* La$_{2}$Zn$_{2}$GeIn [Amm2]: GGA-PBEsol volume 23.5 Å³/atom
* Cd$_{3}$Sn [P4/mmm], fixed In$_{3}$Sn cell: GGA-PBEsol (remark: doubtful) density of states within about 0.2 eV of the Fermi level 0.457 states/eV per atom, mean Fermi velocity 11.76 10⁵ m/s
* CsH$_{2}$N [Cm]: HSE12 theoretical smallest direct gap 3.551 eV
* hexagonal magnesium diboride: PET-MAD-S 1.6 (machine-learned potential) volume 9.4 Å³/atom; vs lab value: volume 9.68 Å³/atom (diffraction)
* CsKNa$_{2}$Te$_{2}$ [P4mm], (110) biaxial strain, ε = +2.4%: PET-OMat-S (machine-learned potential) lowest optical phonon at the zone centre (negative if imaginary) 42.42 cm⁻¹
* LaPtP [P6$_{3}$/mmc], fixed LaPtAs cell: GGA-PBEsol resistivity times mean free path, ρλ (along c) 121.3 10⁻¹⁶ Ω m²
* Nb$_{3}$Ti$_{4}$Mo [P4/mmm]: PET-OMat-S (machine-learned potential) volume 17.1 Å³/atom
* Zn$_{2}$SnSiSbAs$_{3}$ [P1]: GGA-PBEsol lowest optical phonon at the zone centre (negative if imaginary) 58.13 cm⁻¹